Simulation summary

With revTPSS, we obtain for a sheet of SnLaSbTe4 a calculated Eg^dir of 0.721 eV. With PBEsol, we obtain for Na2SiO3 in Cmc2_1 ((010) in-plane biaxial strain of +2%) a calculated Eg^dir of 4.087 eV. Calculations on ordered W0.25Mo0.75Se1.5Te0.5 in P3m1 with r2SCAN yield a calculated Eg^dir of 1.076 eV. In experiments on ZnS (F-43m), the band gap is 3.8 eV (cubic, single crystal). With HSE03, we obtain for zinc-blende ZnS in F-43m a calculated Eg^dir of 3.200 eV. As measured, unstrained SnS (alpha-SnS, orthorhombic Pnma) has a smallest direct gap of 1.3 eV (single crystal, 300 K, spectroscopic ellipsometry). With PBE, we obtain for SnS in Pnma ((100) in-plane biaxial strain of +3%) a calculated Eg^dir of 0.901 eV. With HSE06, we obtain for BAlN2 in P3m1 a calculated Eg^dir of 6.240 eV. Measurements on SnO2 (P42/mnm) find a band gap of 3.6 eV (n-type). With SCAN, we obtain for SnO2 in P42/nmc a calculated Eg^dir of 1.728 eV. As measured, unstrained TiO2 (anatase, I41/amd) has a smallest direct gap of 3.98 eV (experiment quoted from earlier work). Calculations on TiO2 in P3_121 (under uniaxial strain of +1.6% in the [1-100] direction, other dimensions fixed) with LDA yield a calculated Eg^dir of 3.368 eV. Calculations on O2-LiCoO2 with GW (G0W0@PBE) yield a calculated Eg^dir of 2.108 eV. As measured, GaAlO3 (alloy, R-3c) has a band gap of 6.45 eV (film, XPS energy-loss onset). With PBEsol, we obtain for GaAlO3 in Cm (-2.25% biaxial strain in the (100) plane, other dimensions held) a calculated Eg^dir of 3.584 eV. Calculations on ordered In0.5AlGa0.5S3 in Cm with PBE yield a calculated Eg^dir of 0.926 eV. When Al1.5Ga0.5O3 (alloy, R-3c) is measured, the band gap is 7.88 eV (film, XPS energy-loss onset). Calculations on ordered Al1.5Ga0.5O3 in Cm ((010) in-plane biaxial strain of +3%) with PBEsol yield a calculated Eg^dir of 3.434 eV.